Q: What does HSE06 give for KZnSb (F-43m)?
A: The volume is 28.1 Å³ per atom.
When KZnSb (P63/mmc) is measured, the volume is 31.24 Å³/atom (diffraction).

Task: estimate the LC-ωPBE result for Se (C2/m) (at 2 GPa).
Answer: calculated smallest direct gap 4.968 eV
In the lab, Se (P3221) at ambient pressure shows a smallest direct gap of 1.95 eV (at an unstated temperature).

Q: What does GW (G0W0 from HSE06) give for KTaAs₂ (I4̄2d, no. 122) (+0.8% equibiaxial strain in (001))?
A: The calculated band gap is 1.13 eV.

Q: What does PET-OMAD-S (machine-learned potential) give for PbSnSSe (P2/m, no. 10)?
A: The formation energy is -0.48 eV per atom.

Task: estimate the SevenNet-l3i5 (machine-learned potential) result for Heusler MnCo₂Sn (+3% axial strain along [110] at fixed cross-section).
Answer: energy relative to the unstrained cell 9.071 meV/atom and uniaxial stress, positive in tension 6.973 GPa

Task: estimate the r2SCAN result for LaScSe₂ (R3̄m, no. 166).
Answer: resistivity times mean free path, ρλ (in the basal plane) 14.93 10⁻¹⁶ Ω m² and resistivity times mean free path, ρλ (along c) 12.33 10⁻¹⁶ Ω m²

Task: estimate the WC result for BaMg₄GeSi₂ (P4/mmm, no. 123).
Answer: calculated band gap 0.00 eV

Task: estimate the PBEsol result for HfNb₂ (P6̄m2, no. 187).
Answer: density of states within about 0.2 eV of the Fermi level 1.201 states/eV per atom, mean Fermi velocity 3.275 10⁵ m/s, elastic constant C11 218.4 GPa, elastic constant C12 128.4 GPa, elastic constant C13 95.21 GPa and elastic constant C33 288.7 GPa

Q: What does HSE06 give for Cd₄ZnTe₅ (R3m, no. 160)?
A: The volume is 34.1 Å³ per atom.

Task: estimate the LDA (VWN) result for CaClI (C2/m, no. 12) (+1.5% strain applied along the [001] axis).
Answer: calculated smallest direct gap 3.945 eV

Q: What does PET-OMat-S+D3(BJ) (machine-learned potential) give for FeRuGa₆ (Pmn2₁, no. 31)?
A: The formation energy is -0.29 eV per atom.

Q: What does HSE06 give for SrTeF₆ (Fm3̄m, no. 225)?
A: The calculated band gap is 5.69 eV.

Task: estimate the r2SCAN result for SnS2 (Fd-3m).
Answer: volume 23.7 Å³ per atom

Q: What does PET-OMat-S (machine-learned potential) give for TaPdGe (P6̄2m, no. 189)?
A: The formation energy is -0.34 eV per atom.

Q: What does HISS give for hexagonal close-packed Ti (-1.2% equibiaxial strain in (101̄0))?
A: The volume is 16.9 Å³ per atom.
Measurements on unstrained Ti (P63/mmc) find a volume of 17.66 Å³/atom (diffraction).

Q: What does PBEsol give for La₃CuO₆ (P2/m, no. 10) (remark: doubtful)?
A: The mean electronic relative permittivity is 6.157 and the long-wavelength refractive index (mean over directions) is 2.481.